- Fe₂Zn₂S₅ (P1): r2SCAN largest atomic moment 3.53 μB, magnetisation 0.00 T, lead of parallel spins over the best other order -317 meV per magnetic atom
- PdYBr₆ (P1̄): r²SCAN+rVV10 largest atomic moment 0.50 μB, magnetisation 0.00 T, lead of parallel spins over the best other order -5 meV per magnetic atom
- Ru₂FeCsO₈ (C2/m): r²SCAN+U (remark: the magnetic order is undecided) largest atomic moment 3.81 μB, magnetisation 0.00 T
- Heusler SnCo₂Sc: r2SCAN largest atomic moment 1.31 μB, magnetisation 0.00 T, size of the spin polarisation at Fermi level 0.0 %, lead of parallel spins over the best other order -57 meV per magnetic atom [experiment: ordered moment = 0.55 μB (for Co, magnetization at 5 K), saturation moment per atom = 0.255 μB (at 4.2 or 5 K)]
- Ba3VN3 (P63/m): r2SCAN largest atomic moment 0.42 μB, magnetisation 0.07 T, size of the spin polarisation at Fermi level 22 %
- FeLiSi₂O₆ (C2/c): HSE06 largest atomic moment 4.00 μB, magnetisation 0.00 T
- InZrF6 (Fm-3m): r2SCAN largest atomic moment 0.23 μB, magnetisation 0.00 T, lead of parallel spins over the best other order -23.9 meV per magnetic atom
- Ti₂EuCaO₆ (Cmmm): r2SCAN (remark: the magnetic order is undecided) largest atomic moment 6.54 μB, magnetisation 0.69 T, size of the spin polarisation at Fermi level 73 %, lead of parallel spins over the best other order -1 meV per magnetic atom